[PET-MAD-S 1.6 (machine-learned potential)] ordered NbAs₀.₅P₀.₅ in #1: K0 = 162 GPa
[rigid-ion Morse (force field)] BaCaZr₂O₆ in #123: K0 = 182 GPa
[SevenNet-0 (machine-learned potential)] alpha-HScO2 in Pnma: K0 = 95 GPa; vs measured: bulk modulus 101 GPa (powder, in situ X-ray diffraction to 4.12 GPa)
[PBE+D3(BJ)] ordered In₀.₅Ga₀.₅Se in #160: K0 = 29 GPa
[PET-MAD-S 1.6 (machine-learned potential)] CsW₂S₆ in #227: K0 = 76 GPa
[SevenNet-0 (machine-learned potential)] RbTiOSe in Pmm2 (remark: doubtful: it relaxed to a cell whose proportions differ from the given one's by over 8%): K0 = 35 GPa
[PET-OMAD-S+D3(BJ) (machine-learned potential)] Ga₂AlP₃ in #156: K0 = 85 GPa
[DFT (r2SCAN)] TaTi₃C₄ in #221: K0 = 286 GPa
[DFT (PBE)] KF in Fm-3m: K0 = 29 GPa; vs measured: bulk modulus 31.6 GPa (rock salt, 295 K, adiabatic, from single-crystal constants, ultrasonic pulse)
[Stillinger-Weber (force field)] Cd₂HgZnSe₄ in #8: K0 = 56 GPa
[PET-OMAD-S+D3(BJ) (machine-learned potential)] ordered Ga₀.₅Al₀.₅P in #115: K0 = 86 GPa
[DFT (PBEsol)] β-Sn₃N₄ in #176: K0 = 114 GPa; vs measured: Sn3N4 (γ, spinel, Fd-3m): bulk modulus 149 GPa (equation of state)
[PET-OMat-S (machine-learned potential)] HfC in #225, lattice fixed to that of HfN: K0 = 314 GPa; vs measured: unstrained HfC (Fm-3m): bulk modulus 241 GPa (298 K)
[PET-OMAD-S+D3(BJ) (machine-learned potential)] Ta3SbO10 in Pm: K0 = 204 GPa
[EAM (force field)] Co₂CuAl₂ in #160: K0 = 85 GPa
[MACE-MPA-0 (machine-learned potential)] ordered Mg₀.₅Zn₀.₅O in #160: K0 = 121 GPa